Formula  Symmetry  experiment  Method  Result
hexagonal Nb3VN4  P-6m2, #187  -  Meep, on r²SCAN  365 nm extinction ratio as a wire-grid polarizer 45.2 dB; transmission of the wire grid at 365 nm 60 %
monoclinic BiFeO3 (BFO)  Cm, #8  BiFeO3 (R3c): volume 12.48 Å³/atom (diffraction)  r²SCAN+U  V/N 14 A^3/atom
CsRbHfWO3(BO3)2  Pna21  -  r2SCAN  computed bandgap 2.9 eV
tetragonal CsZnAl2As3  P4_2/mmc, #131  -  r2SCAN  magnetic moment 0.0 Bohr magnetons per atom